Calculations on ordered InP0.2As0.8 [Cm] (biaxially strained by -3% in the (001) plane) with DFT-r2SCAN yield a mean atomic volume of 27.0 Å³/atom.
With DFT-PBEsol, we obtain for Zn2SnGeN4 [Pc] (ε_[100] = +1%, uniaxial) a mean atomic volume of 12.4 Å³/atom.
Calculations on SiSe2 [P-3m1] with DFT (LDA) yield an E_form of -0.37 eV atom⁻¹. In experiments on SiSe2 (phase not stated), the formation enthalpy is -177.6 kJ/mol, or -0.6136 eV/atom (single crystal, 298.15 K, fluorine combustion calorimetry).
With DFT-PBE, we obtain for Ni6B2Pb5 [P-62m] a mean atomic volume of 16.7 Å³/atom.
Calculations on WZ AlAs (biaxially strained by -3% in the (10-10) plane) with DFT-PBEsol yield a strain energy Es of 19.18 meV per atom and a mean in-plane stress σ∥ (positive = tensile) of -4.524 GPa.
With DFT-PBEsol, we obtain for SnSi5C6 [P3m1] (ε_[0001] = +4.5%, uniaxial) a unit cell dimension a of 3.147 angstrom, a unit cell dimension c of 16.28 angstrom, a density of 3.940 g/cm^3, a mean nearest-neighbor separation of 1.937 angstrom, a shortest Si nearest-neighbour distance of 1.895 angstrom and a longest center-to-vertex distance in the Si coordination polyhedron of 1.957 angstrom.
With MACE-MPA-0 (machine-learned potential), we obtain for NbReGe2Si2 [Cm] (biaxially strained by -1% in the (001) plane) a mean atomic volume of 14.3 Å³/atom.
Calculations on BaCaRu2O6 (barium calcium ruthenium oxide) [Imm2] with MACE-MPA-0 (machine-learned potential) yield a lowest zone-center optical phonon frequency (negative if imaginary) of -82.03 cm⁻¹.
Calculations on wurtzite GaAs (ε_[0001] = +3.6%, uniaxial) with DFT-PBEsol (remark: doubtful: the gap is so narrow that the bands may be crossed or inverted) yield a calculated direct band gap of 0.078 eV. When unstrained GaAs (zincblende, F-43m) is measured, the band gap is 1.43 eV.
With DFT-r2SCAN, we obtain for V2H (vanadium hydride) [I4_1/amd] (biaxially strained by -1% in the (001) plane) a density of electronic states g(E) within roughly 0.4 eV on either side of the Fermi level of 0.652 states/eV per atom and a mean in-plane stress σ∥ (positive = tensile) of -3.983 GPa.
Calculations on GeScSb3S7 [P3m1] with DFT-HSE06 yield a calculated E_gap of 1.03 eV.
Calculations on Ta2NbCN2 [Pm] with DFT-r2SCAN yield a mean atomic volume of 11.7 Å³/atom.
With MACE-MPA-0 (machine-learned potential), we obtain for ordered Sn0.5Si0.5O2 [P2] (biaxially strained by +0.8% in the (010) plane) a mean atomic volume of 14.9 Å³/atom.
With DFT (LDA), we obtain for CuC2N2Se2 [P-1] (on the lattice of CuC2N2S2) a density of electronic states g(E) within roughly 0.2 eV on either side of the Fermi level of 0.463 states/eV per atom and a highest spin moment of any atom of 0.000 Bohr magnetons.
Calculations on AgLuS2 [R-3m] (on the lattice of KLuS2) with revTPSS yield a me* of 0.21 m₀.
With PET-OMAD-S (machine-learned potential), we obtain for ordered ZnSe0.5Te0.5 [P3m1] (shear strain of +4.5% between the [11-20] and [1-100] directions) a lowest zone-center optical phonon frequency (negative if imaginary) of 43.97 cm⁻¹.
Calculations on ScGaAlN3 (scandium gallium aluminum nitride) [I4mm] (biaxially strained by -3% in the (001) plane) with CHGNet 0.3.0+D3(BJ) (machine-learned potential) yield a strain energy Es of 15.76 meV per atom and a mean in-plane stress σ∥ (positive = tensile) of -10.44 GPa.
With DFT-r2SCAN, we obtain for BAl2N3 [P3m1] a mean atomic volume of 9.0 Å³/atom.
Calculations on LaPt5 intermetallic [P6/mmm] (+1.6% strain along the [1-100] axis, no transverse cell relaxation) with DFT (LDA) (remark: doubtful) yield a density of electronic states g(E) within roughly 0.2 eV on either side of the Fermi level of 0.750 states/eV per atom.
With DFT-PBEsol, we obtain for LuYSc2O6 [P4/mmm] an E_form of -3.11 eV atom⁻¹.
With DFT (LDA), we obtain for GaSb (gallium antimonide) (+3% strain along the [111] axis, no transverse cell relaxation) (remark: without LO-TO splitting) a highest-frequency Γ mode without LO–TO splitting of 220 cm⁻¹. In the lab, GaSb (F-43m) shows a highest zone-centre phonon of 226 cm⁻¹ (by Raman scattering, on a bulk sample).
Calculations on beta-Ta [P4_2/mnm] (biaxially strained by +1% in the (001) plane) with DFT-PBE yield a mean atomic volume of 18.9 Å³/atom. As measured, unstrained Ta (P-421m) has a volume of 18.41 Å³/atom (diffraction).
Calculations on Ga3BAs4 [P-43m] with PBE+D3 (remark: doubtful) yield a me* of 0.04 m₀.
Calculations on Zn4Se2STe [Pm] (+0.75% biaxial strain in the (010) plane) with DFT-PBE yield a direction-averaged hole mass mh (harmonic mean) of 0.244 m₀.
Calculations on Mg3P2 (magnesium phosphide) [P-3m1] (+1% biaxial strain in (0001), no Poisson relaxation) with DFT-PBEsol yield a calculated E_gap of 1.11 eV. Experiment gives unstrained Mg3P2 (Ia-3) a band gap of 1.6 eV (approximate value).
Calculations on B6N5P [Cm] (biaxially strained by +1% in the (010) plane) with r2SCAN+D3(BJ)-ATM yield a direction-averaged hole mass mh (harmonic mean) of 0.316 m₀, a strain energy Es of 3.537 meV per atom and a mean in-plane stress σ∥ (positive = tensile) of 8.189 GPa.
Calculations on WGe2 (tungsten germanide) [I4/mmm] (+1% biaxial strain in (100), no Poisson relaxation) with DFT-PBEsol yield a mean nearest-neighbor separation of 2.693 angstrom, a shortest W nearest-neighbour distance of 2.706 angstrom and a longest center-to-vertex distance in the W coordination polyhedron of 2.796 angstrom.
Calculations on InScO3 [P63/mmc] with GW (G0W0@PBE) yield a calculated direct band gap of 3.589 eV.
Calculations on PtCoO2 (platinum cobalt oxide) [R-3m] (biaxially strained by -0.75% in the (11-20) plane) with DFT-PBEsol yield a strain energy Es of 2.279 meV per atom, a mean in-plane stress σ∥ (positive = tensile) of -4.322 GPa and an average band velocity magnitude at EF of 6.264 10⁵ m/s.
Calculations on RuMo3Si8 (ruthenium molybdenum silicide) [Cmmm] (ε_[010] = -2%, uniaxial) with DFT-PBEsol yield a mean atomic volume of 14.8 Å³/atom.
With DFT-PBE, we obtain for Ta2Mo4CN5 [P3m1] a density of electronic states g(E) within roughly 0.4 eV on either side of the Fermi level of 0.393 states/eV per atom.
Calculations on Al2ZrO5 (aluminum zirconium oxide) [Cmcm] with DFT-PBEsol yield a me* of 1.46 m₀.